Calculated properties

Within DFT (r2SCAN), NbO(AsO4) (P4/nmm) is found to have a formation energy of -2.11 eV per atom. BeGeN2 (I-42d) was studied in r²SCAN+U, where its formation energy equals -0.76 eV per atom. Ca₂Pt₂Ge (C2/c, no. 15) was studied in DFT (r2SCAN), where its formation energy equals -1.04 eV per atom. weberite Sr₂Sb₂O₇ was studied in r²SCAN+U, where its formation energy equals -2.43 eV per atom. Within hybrid DFT (HSE06), NdPa2O6 (P-3m1) is found to have a formation energy of -3.79 eV per atom. Within r²SCAN+rVV10, chalcopyrite CuAlS₂ is found to have a formation energy of -0.97 eV per atom. Cs₂SiB₄O₉ (C2, no. 5) was studied in DFT (r2SCAN), where its formation energy equals -2.67 eV per atom. Within r²SCAN+U, allochalcoselite (PbCu₆O₂(SeO₃)₂Cl₅) is found to have a formation energy of -0.92 eV per atom. Within r²SCAN+U, Fe₇Si₄O₁₆ (P2₁/c, no. 14) is found to have a formation energy of -2.25 eV per atom. Within r²SCAN+rVV10, ordered PdSe₀.₅S₀.₅ (P4₂, no. 77) is found to have a formation energy of -0.40 eV per atom. Within r²SCANh, AgCrO4 (P-1) is found to have a formation energy of -1.08 eV per atom. Within r²SCANh, TiTaSbO₆ (Cc, no. 9) is found to have a formation energy of -2.73 eV per atom. Within DFT (r2SCAN), Ti₆Sn₂C (Fm-3m, no. 225) is found to have a formation energy of -0.52 eV per atom. LaAgOTe (P4/nmm) was studied in hybrid DFT (HSE06), where its formation energy equals -2.06 eV per atom. BaPd₂S₄ (P2₁/m, no. 11) was studied in DFT (r2SCAN), where its formation energy equals -1.01 eV per atom. Within r²SCAN+rVV10, AgMg₂GaTe₄ (I-42m, no. 121) is found to have a formation energy of -0.65 eV per atom. Within DFT (r2SCAN), NaCaYWO6 (P21) is found to have a formation energy of -2.98 eV per atom. Within vdW-DF-cx, Zr₃Te₂ (I4/mmm, no. 139) is found to have a formation energy of -0.76 eV per atom. Hg(OH)F (P2₁2₁2₁, no. 19) was studied in r²SCAN+rVV10, where its formation energy equals -1.17 eV per atom. CuNpS₂ (P2₁/c, no. 14) was studied in DFT (r2SCAN), where its formation energy equals -1.47 eV per atom. Within PBE0, Li₂ZrTeO₆ (R3, no. 146) is found to have a formation energy of -2.19 eV per atom. As measured, ScAs (Fm-3m) has a formation enthalpy of -268 kJ/mol (298 K, thermochemical tables). rock-salt ScAs (Fm-3m, no. 225) was studied in DFT (r2SCAN), where its formation energy equals -1.59 eV per atom. LaRhGa2 (Cmmm) was studied in DFT (PBEsol), where its formation energy equals -0.75 eV per atom. Within r²SCANh, YPtSb (F-43m) is found to have a formation energy of -1.44 eV per atom. Ta₃W₂Mo₄ (P-3m1, no. 164) was studied in r²SCAN+rVV10, where its formation energy equals -0.14 eV per atom. BaCr2O4 (Pmmn) was studied in DFT (r2SCAN), where its formation energy equals -2.63 eV per atom. Within r²SCAN+rVV10, In₅Te₆ (R-3m, no. 166) is found to have a formation energy of -0.40 eV per atom. Zr₃RhO (Cmcm, no. 63) was studied in hybrid DFT (HSE06), where its formation energy equals -1.55 eV per atom. CuGaCl₄ (P-42c, no. 112) was studied in DFT (r2SCAN), where its formation energy equals -1.11 eV per atom. Within DFT (r2SCAN), Y₃GaTe₂ (Immm, no. 71) is found to have a formation energy of -1.32 eV per atom. Hf5Al2C3 (R-3m) was studied in DFT (PBEsol), where its formation energy equals -0.79 eV per atom. Within DFT (r2SCAN), Al₅Se₈ (F-43m, no. 216) is found to have a formation energy of -0.88 eV per atom.